Calculated properties

| Formula | Symmetry | Case | Method | Remark | Result | experimental value |
|---|---|---|---|---|---|---|
| K₂PdS₂ | Immm, no. 71 | (100) facet, 7.2 Å film | HISS | - | computed energy band gap 1.3 eV | - |
| MnCuO2 | I4122 | - | RPA@r2SCAN | doubtful: the cell and its end members may not have kept one structure | enthalpy of mixing ΔH_mix from the P42/mmc end members CuO and MnO -101.7 meV per atom | - |
| TaWS3Se | Pm | neutral H interstitial, 24-atom cell | r2SCAN+D3(BJ) | - | D(E) averaged from about 0.4 eV below to about 0.4 eV above E_F 0.338 states/eV per atom | - |
| Ge₁₀SiC | Cm, no. 8 | v_{Ge}⁰ (site 8 of 10), 36-atom cell | GFN1-xTB (tight binding) | - | D(E) averaged from about 0.4 eV below to about 0.4 eV above E_F 0.217 states/eV per atom | - |
| NiCu | C2/m, no. 12 | (001) facet, 7.7 Å film | PET-OMat-S (machine-learned potential) | - | surface energy σ 2.2 J m⁻² | - |
| Y₃Fe₂B₂N₃ | I4/mmm, no. 139 | (100) facet, 3.4 Å film | DFT-r2SCAN | doubtful: it includes the strain energy of another functional's geometry | surface energy σ 2.1 J m⁻² | - |
| 1T-Li₂NiO₂ | - | (0001) facet, 9.9 Å film | WC | - | magnetic moment per atom 0.4 μB/atom | - |
| Ti₂SiAs₃ | P4̄m2, no. 115 | Hf_{Ti}, 1 in 8 | rev-vdW-DF2 | doubtful: it includes the strain energy of another functional's geometry | energy of substitution -0.3 eV | - |
| BaPdO₃ | P6₃mc, no. 186 | (112̄0) facet, 5.7 Å film | vdW-DF-cx | - | ionization potential (IP) 4.2 eV | - |
| Al₄B₃P₃As₄ | R3m, no. 160 | v_{P}⁰ (site 1 of 3), 56-atom cell | BEEF-vdW | - | max. atomic spin moment m_s 0.060 μB | - |
| Sr₈Ag | I4/mmm, no. 139 | (100) facet, 13.7 Å film | r2SCAN+SOC | doubtful: it includes the strain energy of another functional's geometry | surface energy σ 0.3 J m⁻² | - |
| TiCuAl₆ | Cmmm, no. 65 | Cᵢ⁰, 32-atom cell | r2SCAN+rVV10 | - | D(E) averaged from about 0.4 eV below to about 0.4 eV above E_F 0.377 states/eV per atom | - |
| Co₅Cu₂ | R3̄m, no. 166 | Ag_{Cu}, 12.5% Ag | DFT-PBEsol | - | cell length a 2.477 angstrom; c-axis lattice parameter 42.98 angstrom; mean dopant–neighbour distance over the 12 closest atoms 2.545 angstrom; change in average atomic volume 1.958 % | - |
| tetragonal BaWO₄ | - | Cs_{Ba}, 1 in 4 | DFT (LDA) | doubtful: it includes the strain energy of another functional's geometry | energy of substitution 5.9 eV | - |
| La₅PAs₄ | Immm, no. 71 | (010) facet, 6.1 Å film | DFT-HSE06 | doubtful: this k-mesh is coarse for a metal | electron affinity χ 3.4 eV | - |
| K₂HgTe₂ | Ibam, no. 72 | Sb_{Te}, 1 in 12 | optPBE-vdW | - | cell spin magnetic moment 1.001 μB; max. atomic spin moment m_s 0.272 μB | - |
| beta-Al2TiO5 | Cmcm | Hf substituting for Ti, 1 in 6 | DFT-PBEsol | doubtful: two programs disagree under PBEsol | energy of substitution -0.6 eV | - |
| ScCuGa | Pnma | - | TM | doubtful: it includes the strain energy of another functional's geometry | ΔH_f -0.5 eV per atom | - |
| Sc3Cu4Si4 | C2/m | - | HSEsol | - | D(E) averaged from about 0.4 eV below to about 0.4 eV above E_F 0.177 states/eV per atom | - |
| Zr₅Ru | P4/mmm, no. 123 | (110) facet, 4.6 Å film | DFT-r2SCAN | - | work function φ 3.9 eV | - |
| Fe₃GaSi₂ | P6/mmm, no. 191 | - | DFT (LDA) | - | D(E) averaged from about 0.4 eV below to about 0.4 eV above E_F 0.666 states/eV per atom; spin polarisation near the Fermi level -50.39 %; max. atomic spin moment m_s 1.382 μB | - |
| Y4CuIn | P21/m | (100) surface, 10.4 Å film | DFT-r2SCAN | - | average nearest-neighbor distance 2.933 angstrom; slab thickness between the outermost nuclei 8.909 angstrom; shortest interatomic contact 2.809 angstrom | - |
| TiIrZnGa | F4̄3m, no. 216 | Sn_{Ga}, 1 in 8 | r2SCAN+D3(BJ)-ATM | doubtful: the moment doesn't fit the electron count, so bands are partly filled on this k-mesh | cell spin magnetic moment 0.778 μB; max. atomic spin moment m_s 0.066 μB | - |
| Sc₃Ni₂Ga | P4/mmm, no. 123 | (101) facet, 12.0 Å film | DFT-r2SCAN | - | computed energy band gap 0.0 eV | - |
| Ti₂CuNiAl₁₀ | Pm, no. 6 | - | mBEEF | doubtful: it includes the strain energy of another functional's geometry | enthalpy of mixing ΔH_mix from the R3m end members TiCuAl₅ and TiNiAl₅ 2.131 meV per atom | - |
| PtNi₂ | - | film, in (010) orientation,, about 11 Å thick | BLYP | - | D(E) averaged from about 0.2 eV below to about 0.2 eV above E_F 1.468 states/eV per atom; spin polarisation near the Fermi level -58.97 %; max. atomic spin moment m_s 0.735 μB | - |
| OsSbTe | P2₁/c, no. 14 | Ir_{Os}, 1 in 16 | DFT-PBEsol | - | energy of substitution -0.3 eV | - |
| Cu₂GeTe₃ | P1, no. 1 | Te_{Ge}⁰ (site 3 of 4), 24-atom cell | mBEEF | - | D(E) averaged from about 0.4 eV below to about 0.4 eV above E_F 0.367 states/eV per atom | - |
| Hf3Si2 | P4/mbm | - | MS0 | - | D(E) averaged from about 0.4 eV below to about 0.4 eV above E_F 0.636 states/eV per atom | - |
| Pd₂Au₂Bi | - | film, in (100) orientation,, about 14 Å thick (on the ordered crystal's own axes), with Ag for the outermost Au | DFT-HSE06 | - | work function φ 4.4 eV | - |
| Mg₄CdZnO₆ | C2/m, no. 12 | Cd_{Zn}⁰, 48-atom cell, from the pure elements | r2SCAN+D4 | - | energy of formation 0.8 eV | - |
| PdSeO₃ | P2₁/m, no. 11 | - | M06-SX | - | computed energy band gap 3.6 eV | PdSeO3 (P21/m): optical gap = 2.71 eV (nanostructure, 2 layers, UV-vis absorption) |